DFT results

GaAlTe2 [P3m1], sheet, 2 layers; PBE+D3(BJ); ionisation energy: 5.17 eV
bcc Ta, (0 0 1) surface, 21.3 Å slab; SevenNet-0 (machine-learned potential); surface energy per unit area: 2.67 J/m^2 [experiment: Ta (Im-3m): mean surface energy = 2.5 J/m² (solid at melting point)]
Al4P3As [R3m], Ge dopant on an Al site (site 3 of 4), 1 out of 16; GGA-PBE; ΔE_sub: 1.86 eV
sinoite (Si2N2O), (1 1 0) surface, 18.8 Å slab; HSE06@PBE; theoretical band gap: 5.29 eV
D03 Fe3Si, (1 1 0) surface, 3.9 Å slab; DFT-LDA (remark: doubtful: it includes the strain energy of another functional's geometry); surface energy per unit area: 2.84 J/m^2
Zn4CdO5 [Cm], neutral vacant O site (site 2 of 5), relative to the pure elements, supercell of 30 atoms; MACE-MPA-0 (machine-learned potential); formation energy: 3.86 eV
Si2GeN4 [P2_1/m], (0 1 0) surface, 7.4 Å slab; HSE06@PBE; electron affinity (EA): 4.38 eV
Ta2O5 [Cmmm], N dopant on an O site (site 3 of 3), 1 out of 20; r²SCAN; net spin magnetic moment per cell: 1 μB; highest spin moment of any atom: 0.588 μB
Na2K2SiGeAs4 [C2]; PET-OMAD-S (machine-learned potential); alloy formation enthalpy from the Ima2 parent compounds KNaGeAs2 and KNaSiAs2: 0.622 meV per atom
HfO2 [P21212], (010) surface, 5.1 Å film; GLLB-SC; theoretical band gap: 6.71 eV [experiment: bulk HfO2 (monoclinic, P21/c): band gap = 5.31 eV (powder, 300 K, diffuse reflectance)]
SiO2 [I-4], (110) surface, 12.5 Å film; HSE06@PBE; theoretical band gap: 5.62 eV [experiment: bulk SiO2 (amorphous, fused silica): band gap = 9.0 eV (298 K)]
ZnCd3Se4 [P3m1], In dopant on a Cd site (site 1 of 3), 1 out of 12; GGA-PBEsol; ΔE_sub: 0.78 eV